| Crystal | Space group | experiment | Theory | Result |
|---|---|---|---|---|
| monoclinic barium carbonate | - | BaCO3 (Pnma): volume = 15.19 Å³/atom (diffraction) | MACE-MPA-0 (machine-learned potential) | volume 16.6 Å³ per atom |
| GaMg2Ge | R3m | - | HISS | density of states within about 0.2 eV of the Fermi level 0.313 states/eV per atom; mean Fermi velocity 9.556 10⁵ m/s |